First-principles data

At the DFT-r2SCAN level, AuCu3InBi (space group P-6m2, No. 187) shows a formation energy of 0.23 eV per atom.

According to DFT-PBEsol, RbLiMgF4 (space group P4/mmm, No. 123) (pressurized to 2 GPa) has a change in volume of -4.739 %.

According to r2SCAN+SOC, bcc niobium metal ((001) in-plane biaxial strain of +0.75%) has a density of states within about 0.2 eV of the Fermi level of 1.455 states/eV per atom, a mean Fermi velocity of 5.748 10⁵ m/s, an energy relative to the unstrained cell of 1.363 meV/atom and a mean in-plane stress, positive in tension of 1.508 GPa.

At the DFT-PBE level, ZrSi2O6 (space group C222) (+1.2% biaxial strain in the (001) plane) shows an energy relative to the unstrained cell of 1.391 meV/atom and a mean in-plane stress, positive in tension of 1.171 GPa.

At the DFT-PBEsol level, PdZn3 (space group P-6m2) shows a bulk modulus of 114 GPa.

At the DFT-PBEsol level, TaSi3C4 (space group P3m1) shows a lattice constant a of 3.136 Å, a lattice constant c of 21.13 Å, a density of 5.778 g/cm³, a mean distance to the nearest neighbour of 1.927 Å, a shortest distance from Si to its first shell of neighbours of 1.890 Å and a longest distance from Si to its first shell of neighbours of 1.919 Å.

According to CHGNet 0.3.0 (machine-learned potential), CsCl-type CoFe has a volume of 11.4 Å³ per atom. In the lab, it shows a volume of 11.66 Å³/atom (diffraction).

According to DFT (LDA), Sn3GeSe4 (space group I4/mmm) has a formation energy of -0.32 eV per atom.